Formula & Symmetry & Case & Method & Remark & Result & measured \\
\hline
Cd6S2Se3Te & Pm, no. 6 & - & GGA-PBEsol & - & formation energy from the elements -0.53 eV atom⁻¹ & - \\
ScBi2Sb & Cmc21 & - & AM05 & - & formation energy from the elements -0.35 eV atom⁻¹ & - \\
Hg3ZnS3Te & Pm, no. 6 & - & GGA-PBEsol & - & formation energy from the elements -0.31 eV atom⁻¹ & - \\
Ir2Ga5 & C2/c, no. 15 & - & r²SCAN & - & unit-cell parameter a 13.12 Å; lattice parameter b 4.779 Å; lattice constant c 7.463 Å; ρ 10.73 g/cm^3; ⟨d_NN⟩ 2.510 Å; β angle of the conventional unit cell 104.1 ° & - \\
MnPd5 & Cmmm & - & MACE-MPA-0 (machine-learned potential) & - & formation energy from the elements -0.18 eV atom⁻¹ & - \\
ScRhIn5 & P4/mmm & - & MS1 & - & density of states within about 0.2 eV of the Fermi energy 0.298 states/eV per atom & - \\
Ni2Pd4Ge3 & Amm2 & +2% biaxial strain in the (001) plane & r²SCAN & - & unit-cell parameter a 3.234 Å; lattice parameter b 12.09 Å; lattice constant c 6.590 Å; ρ 9.806 g/cm^3; ⟨d_NN⟩ 2.452 Å; shortest Ni–neighbor distance in the first coordination shell 2.516 Å & - \\
Mn2GeBr6 & P-31m, no. 162 & - & SOGGA11-X & - & computed band gap 5.64 eV & - \\
Ba5SrLa2Cd8 & I4/mmm, no. 139 & - & r²SCAN & - & atomic volume 35.2 Å3/atom & - \\
Cr2Ga2SeS5 & Cm, no. 8 & spins ferromagnetic & PBEsol+SOC & - & largest atomic spin magnetic moment 2.899 Bohr magnetons; maximum magnitude of the site-projected orbital moment 0.023 Bohr magnetons & - \\
Ru9Rh & P-6m2, no. 187 & - & GGA-PBEsol & - & density of states within about 0.2 eV of the Fermi energy 0.841 states/eV per atom & - \\
Ta2NbN3 & P-6, no. 174 & -1.5% biaxial strain in the (0001) plane & PET-OMat-S (machine-learned potential) & - & atomic volume 11.4 Å3/atom & - \\
Cs2CrF4 & I4/mmm, no. 139 & - & r²SCAN & not the ground state & largest atomic spin magnetic moment 3.303 Bohr magnetons & - \\
Sc2SeTe2 & R-3m, no. 166 & +2.4% biaxial strain in the (0001) plane, other dimensions held & HSE & - & computed min. direct gap 1.842 eV & - \\
GeSi4C2 & R3m, no. 160 & +0.5% biaxial strain in the (0001) plane & HSE & - & atomic volume 14.4 Å3/atom & - \\
Sr2AlTaO6 & P4/mmm, no. 123 & P4/mmm order with 33% unlike pairs & PET-OMat-S (machine-learned potential) & - & atomic volume 12.4 Å3/atom & - \\
Cu2ZnGaTe4 & Fmm2 & - & r²SCAN & - & density of states within about 0.4 eV of the Fermi energy 0.427 states/eV per atom & - \\
demicheleite-(Br) (BiSBr) & - & - & rev-vdW-DF2 & - & atomic volume 27.4 Å3/atom & volume = 26.00 Å³/atom (diffraction) \\
Zn3CdHgSeTe4 & Pm & +3% uniaxial strain along [010] & HSEsol & - & computed min. direct gap 0.624 eV & - \\
AgGe2Te3 & C2/c, no. 15 & +2% biaxial strain in the (010) plane & GGA-PBEsol & - & atomic volume 25.2 Å3/atom & - \\
UPb & Pm-3m, no. 221 & - & PBEsol+SOC & - & density of states within about 0.2 eV of the Fermi energy 2.836 states/eV per atom; largest atomic spin magnetic moment 2.476 Bohr magnetons; maximum magnitude of the site-projected orbital moment 2.530 Bohr magnetons & - \\
LaOsSbO6 & P312 & - & optPBE-vdW & - & atomic volume 14.5 Å3/atom & - \\
MnCo4Ga3 & Pmmm, no. 47 & +0.8% biaxial strain in the (100) plane & GGA-PBEsol & - & atomic volume 11.6 Å3/atom & - \\
TaO2 & I4_1/a, no. 88 & - & r²SCAN+D3(BJ) & - & computed band gap 0.69 eV & TaO2 (P42/mnm): band gap = 0.3 eV (film, spectroscopic ellipsometry) \\
Fe5GaAl2 & I4/mmm & - & r²SCAN & doubtful: it relaxed to a cell whose proportions differ from the given one's by over 8% & computed band gap 0.00 eV & - \\
MnAl2B2 & P4/mbm, no. 127 & - & SevenNet-0 (machine-learned potential) & - & atomic volume 9.7 Å3/atom & - \\
SnGe2SiO8 & P-4 & - & MACE-MPA-0 (machine-learned potential) & - & elastic constant C44 9.31 GPa; Voigt-Reuss-Hill Poisson ratio ν_VRH 0.276; isotropic aggregate V_P 3.817 km s⁻¹; S-wave velocity of the polycrystalline material 2.125 km s⁻¹; elastic-constant Debye temperature T_D 269.1 K & - \\
Ta2Nb2VC5 & R3m, no. 160 & -0.75% biaxial strain in the (0001) plane & r²SCAN & - & unit-cell parameter a 3.109 Å; lattice constant c 38.27 Å; ρ 10.24 g/cm^3; ⟨d_NN⟩ 2.187 Å; shortest Nb–neighbor distance in the first coordination shell 2.208 Å; longest Nb–neighbour distance in the first coordination sphere 2.241 Å & - \\
Sb4TeSe3Cl4 & P3m1, no. 156 & - & HSE06+D3 & - & computed band gap 1.64 eV & - \\
Sn3Ge2SiN8 & R3m & +1% uniaxial strain along [1-100] & HSE & - & computed min. direct gap 1.956 eV; directional harmonic mean hole mass ⟨1/m_h*⟩⁻¹ 0.646 m0; energy relative to the unstrained structure 1.270 meV atom⁻¹; stress along the uniaxial loading direction (positive for tension) 3.842 GPa & - \\
CdAlSbSe & R3m & - & GGA-PBEsol & - & elastic-constant Debye temperature T_D 230.3 K & - \\
2H-CuAlO2 & - & +2.4% uniaxial strain along [11-20] & GGA-PBEsol & - & energy relative to the unstrained structure 4.157 meV atom⁻¹; stress along the uniaxial loading direction (positive for tension) 5.977 GPa & - \\